DFT results

- Mo3WSi8 (#71): MACE-MPA-0 (machine-learned potential) ΔHf -0.47 eV atom⁻¹
- TiTa7Al2C6 (#156), ε_biax = -0.5% in the (0001) plane: DFT (r2SCAN) DOS within ~0.4 eV of EF 0.243 states/eV per atom, strain energy per atom 1.062 meV per atom, ⟨σ∥⟩ (tension positive) -2.576 GPa
- Mg5Zn2O7 (#12), +3% biaxial strain in (100), no Poisson relaxation: DFT-PBE strain energy per atom 18.81 meV per atom, ⟨σ∥⟩ (tension positive) 9.954 GPa
- GeCSi10 (#8): DFT-PBE lattice constant a 16.37 angstrom, length of lattice vector b 3.780 angstrom, lattice parameter c 7.534 angstrom, mass density 2.676 g/cm³, average distance from each atom to its closest neighbor 2.219 angstrom, β (conventional cell) 103.3 degrees
- Ag3TaSe2Te2 (#35): DFT-PBEsol theoretical smallest direct gap 1.767 eV
- zirconium(II) iodide, 2D sheet: DFT (LDA) ΔHf -1.30 eV atom⁻¹
- CsCl-type ScRu: SevenNet-l3i5 (machine-learned potential) average volume per atom 16.6 Å³/atom [measured: volume = 16.43 Å³/atom (diffraction)]
- MnVO3 (#161): DFT (r2SCAN) (remark: doubtful: two programs disagree under PBEsol) lattice constant a 5.080 angstrom
- SnGe3Si2N8 (#6): DFT-PBE electron band mass 0.30 m₀
- Cd4ZnS3Se2 (#160), ε_biax = +2.4% in the (0001) plane: DFT-PBEsol electron band mass 0.08 m₀
- Y2InHf2N5 (#166): SevenNet-l3i5 (machine-learned potential) average volume per atom 14.3 Å³/atom
- ZrHf2Nb2N5 (#44), in the unit cell of ZrRu2Nb2N5: r2SCAN+SOC DOS within ~0.2 eV of EF 0.375 states/eV per atom
- cubic perovskite lead metastannate: DFT (LDA) ΔHf -1.64 eV atom⁻¹
- HfNbO4 (#115), uniaxially strained by +1.2% along [001]: PET-OMAD-S (machine-learned potential) strain energy per atom 1.289 meV per atom, uniaxial stress (+ tensile, − compressive) 3.212 GPa
- Sc2GaAlN4 (#123): PET-OMat-S+D3(BJ) (machine-learned potential) (remark: without LO-TO splitting) maximum zone-center phonon frequency (no LO-TO splitting) 736 cm⁻¹
- Cd5Zn5S2Te8 (#8): DFT-PBEsol (remark: doubtful: the gap is so narrow that the bands may be inverted) electron band mass 0.07 m₀